DFT results

formula, symmetry, case, functional, remark, result, expt.
LiPtCd2, Fm-3m, -, PBE, -, volume 17.7 Å³ per atom, -
pyrochlore lead pyrotantalate, No. 227, -, PBE0@PBE, -, theoretical band gap 3.70 eV, -
cubic tungsten chromium boride W3Cr3B, No. 227, -, PBE, -, formation energy 0.00 eV per atom, -
cubic intermetallic Mo6IrAu, No. 200, "ε_biax = +3% in the (110) plane, all other strains zero", rev-vdW-DF2, -, density of states within about 0.2 eV of the Fermi level 1.135 states/eV per atom, -
ruthenium selenide Ru3Se4, -, two-dimensional crystal, PW91, -, work function 4.27 eV, -
monoclinic intermetallic AgAl3, No. 12, (001)-plane biaxial strain: -1.6%, LDA, "doubtful: the k-mesh, or the interpolation on it, may be too coarse", density of states within about 0.2 eV of the Fermi level 0.318 states/eV per atom, -
orthorhombic lithium orthotitanate, No. 63, uniaxially strained by -0.5% along [001], PET-OMat-S+D3(BJ) (machine-learned potential), -, "energy relative to the unstrained cell 0.086 meV/atom; uniaxial stress, positive in tension -0.593 GPa", -
rhombohedral ordered In1.5Ga0.5O3, No. 146, (10-10)-plane biaxial strain: +0.8%, CHGNet 0.3.0 (machine-learned potential), -, volume 12.5 Å³ per atom, -
ferroelectric lithium tantalate, No. 161, (0001)-plane biaxial strain: +2.4%, PBEsol0, -, theoretical smallest direct gap 5.975 eV, unstrained LiTaO3 (R3c): smallest direct gap = 4.9 eV (298 K)
monoclinic scandium gallium aluminum nitride Sc3GaAlN5, No. 8, -, r2SCAN, -, volume 10.4 Å³ per atom, -
KNaSn7, P3m1, -, PBEsol, doubtful, density of states within about 0.2 eV of the Fermi level 0.333 states/eV per atom, -
K2TiMoO6, P4/mmm, -, PBE, -, volume 12.4 Å³ per atom, -
trigonal InBSb2, No. 156, -, PBE, -, density of states within about 0.2 eV of the Fermi level 0.254 states/eV per atom; mean Fermi velocity 4.766 10⁵ m/s, -
trigonal ZrSi3C2Ge2, No. 156, -, rev-vdW-DF2, -, lattice constant a 3.170 Å; lattice constant c 14.34 Å; density 4.587 g/cm³; mean distance to the nearest neighbour 2.087 Å, -
Ti2TaVC4, C2/m, -1.5% biaxial strain in the (001) plane, PBE, -, density of states within about 0.2 eV of the Fermi level 0.352 states/eV per atom, -
GeSiN2O, P21, -, LDA+U, -, theoretical smallest direct gap 3.983 eV, -
villiaumite (sodium fluoride), -, -, PBE, without LO-TO splitting, highest zone-center phonon frequency 229 cm⁻¹, highest zone-centre phonon = 250.5 cm⁻¹
GaTa, P63/mmc, -, PBEsol, -, volume 21.5 Å³ per atom, -
monoclinic Tl2BiSbTe4, No. 12, uniaxially strained by +1.5% along [100], PBE, -, "energy relative to the unstrained cell 0.601 meV/atom; uniaxial stress, positive in tension 0.414 GPa", -
GeSi3, P-4m2, -, LDA, -, elastic constant C33 150.1 GPa; elastic constant C44 73.66 GPa, -
tetragonal intermetallic Mn4AuZn3, No. 123, uniaxially strained by +1% along [100], PBE, -, net magnetic moment 1.74 μB per atom, -
SrZr3O6, P4/mmm, -, PBEsol, -, density 5.544 g/cm³; mean distance to the nearest neighbour 2.200 Å; lattice constant a 4.092 Å; lattice constant c 8.181 Å; mean distance from the Zr site to its first shell of neighbours 2.442 Å, -
hexagonal tantalum vanadium nitride TaVN2, No. 174, -, PBEsol, -, formation energy -1.23 eV per atom, -
tetragonal ordered ZnSe0.5S0.5, No. 115, (001)-plane biaxial strain: -1%, PBE+D3(BJ), -, volume 20.8 Å³ per atom, -
HfZrN2, C2/m, -1.5% uniaxial strain along [001], PBE, -, theoretical band gap 0.00 eV, -
cubic barium zirconium titanium oxide Ba2ZrTiO6, No. 225, -, MACE-MPA-0 (machine-learned potential), -, volume 14.2 Å³ per atom, -
monoclinic Ta2WCN2, No. 6, -, PET-MAD-S 1.6 (machine-learned potential), -, shear modulus (Hill average) 155.1 GPa; Young's modulus (Hill average) 395.7 GPa, -
trigonal GaAlNP, No. 156, under +3% shear between [11-20] and [1-100], PBE, -, energy relative to the unstrained cell 2.403 meV/atom; shear stress 1.798 GPa, -
tetragonal lead zirconium tin oxide Pb2ZrSnO6, No. 87, -, r2SCAN, -, hole mass (harmonic mean over directions) 0.879 m_e, -
cubic manganese phosphide Mn4P, No. 221, -, PBE, not the ground state, elastic constant C44 16.24 GPa; largest spin moment on one atom 4.129 μB; Poisson's ratio (Hill average) 0.312; longitudinal speed of sound in a polycrystal 4.806 km/s; transverse speed of sound in a polycrystal 2.511 km/s; elastic Debye temperature 331.8 K, -
monoclinic intermetallic Ni2Cu3Al3, No. 12, -, r²SCAN+rVV10, -, density of states within about 0.2 eV of the Fermi level 0.322 states/eV per atom, -
tetragonal barium scandium niobium oxide Ba2ScNbO6, No. 123, -, r2SCAN, doubtful, hole mass (harmonic mean over directions) 1.702 m_e, -